chalcopyrite CuInS2 (space group I-42d), at 4.5 GPa | PBEsol | average volume per atom 19.8 Å³/atom [lab value: CuInS2 (I-42d) at ambient pressure: volume 21.22 Å³/atom (diffraction)]